Within DFT (PBEsol), hexagonal close-packed Al (-0.8% uniaxial strain along [0001]) (remark: doubtful: the k-mesh, or the interpolation on it, may be too coarse) is found to have a volume of 16.2 Å³/atom. Measurements on unstrained Al (Fm-3m) find a volume of 16.60 Å³/atom (diffraction).